When A7 elemental phosphorus (space group R-3m) is calculated with optB86b-vdW, the average volume per atom is 16 A^3/atom. Experiment gives P (Cmce) a volume of 19.03 Å³/atom (293 K, diffraction).
We ran DFT-PBE on Ar2NaSbF6 (space group Fm-3m) and found that its average volume per atom is 19 A^3/atom.
When cuprite-type disilver oxide is calculated with DFT-PBE, the average volume per atom is 19 A^3/atom. When it is measured, the volume is 17.50 Å³/atom (diffraction).
We ran DFT-r2SCAN on SnPbF8 (space group Cmmm) and found that its average volume per atom is 14 A^3/atom.
When OsTeBr (space group P-3m1) is calculated with DFT-r2SCAN, the average volume per atom is 26 A^3/atom.
We ran DFT-PBE on full-Heusler Fe2TiGe (space group Fm-3m) and found that its average volume per atom is 12 A^3/atom.
When Ir11Sc4B5 (space group P4/m) is calculated with DFT-PBE, the average volume per atom is 14 A^3/atom.
We ran DFT-r2SCAN on Cs2BaS2 (space group Ibam) and found that its average volume per atom is 45 A^3/atom.
When double perovskite CrFeLa2O6 (space group P2_1/c) is calculated with DFT-r2SCAN, the average volume per atom is 12 A^3/atom.
When Al2NiMg2Sc (space group Cmcm) is calculated with DFT-PBE, the average volume per atom is 18 A^3/atom.
When RhLa2Ge2 (space group C2/m) is calculated with DFT-PBE, the average volume per atom is 24 A^3/atom.
When Ca(ClO4)2 (calcium perchlorate) (space group P-42m) is calculated with DFT-r2SCAN, the average volume per atom is 14 A^3/atom. Experimentally, Ca(ClO4)2 (Pbca) has a volume of 13.46 Å³/atom (295 K, diffraction).
We ran DFT-PBEsol on TiKSe2 (space group R-3m) and found that its average volume per atom is 23 A^3/atom.
When sanguite (potassium trichloridocuprate(II)) is calculated with DFT-r2SCAN, the average volume per atom is 24 A^3/atom. Experimentally, it has a volume of 24.06 Å³/atom (diffraction).
We ran DFT-r2SCAN on KRuF6 (potassium hexafluororuthenate(V)) (space group R-3m) and found that its average volume per atom is 15 A^3/atom.
When BiBaF6 (space group C222) is calculated with r2SCAN+rVV10, the average volume per atom is 16 A^3/atom.
We ran r2SCAN+U on Re2CoO8 (space group Cm) and found that its average volume per atom is 21 A^3/atom.
When RbNaMn2O4 (space group C2/m) is calculated with r2SCAN+U+rVV10, the average volume per atom is 12 A^3/atom.
When KCuS (space group Pnma) is calculated with DFT-r2SCAN, the average volume per atom is 29 A^3/atom.
We ran DFT-HSE06 on ErKO2 (space group R-3m) and found that its average volume per atom is 16 A^3/atom. In experiments on it, the volume is 15.78 Å³/atom (diffraction).
When Fe2LaH7 (space group P6/mmm) (spin polarisation off) is calculated with DFT-r2SCAN, the average volume per atom is 8 A^3/atom.
We ran r2SCAN+D4 on YLiSe2 (space group R-3m) and found that its average volume per atom is 23 A^3/atom.
When BC6 (space group R-3m) is calculated with DFT-r2SCAN, the average volume per atom is 6 A^3/atom.
When TiCdBa3N4 (space group P4/nmm) (spin polarisation off) is calculated with DFT-r2SCAN, the average volume per atom is 20 A^3/atom.